* RbFeO2 (space group Pna2_1): r2SCAN+U density 4.17 g cm⁻³
* NaCaCl3 (space group Imm2): r2SCAN+rVV10 density 2.14 g cm⁻³, cohesive energy of the solid 3.97 eV atom⁻¹
* AgAl2Cl8 (space group C2/m): r2SCAN+rVV10 (remark: the magnetic order is undecided) magnetic moment 0.00 μ_B/atom
* CsRb2I3 (space group Immm): HSEsol calculated min. direct gap 4.79 eV, density 3.69 g cm⁻³
* Zn3FeSe3S (space group Pmm2): r²SCAN ΔH_f -0.73 eV atom⁻¹
* Zr2V3Co (space group P6_3/mmc): GGA-PBE ΔH_f -0.14 eV atom⁻¹
* BiThTe2 (space group C2/m): r2SCAN+rVV10 average volume per atom 35.9 A^3/atom
* Li2LaCu4 (space group I4/mmm): r²SCAN ΔH_f -0.07 eV atom⁻¹
* Fr2CsAgAt4 (space group I-42m): r2SCAN+rVV10 density 6.46 g cm⁻³, E_hull (compound itself excluded from the hull) 51 meV per atom
* Li2SiF6 (space group P312): HSE06, on the structure from PBE0 HSE06 electronic dielectric constant 1.87
* K2P3 (space group Fmmm): HSE calculated min. direct gap 1.30 eV
* double perovskite Ba2MgWO6: r2SCAN+U average volume per atom 13.4 A^3/atom [measured: volume = 13.35 Å³/atom (diffraction)]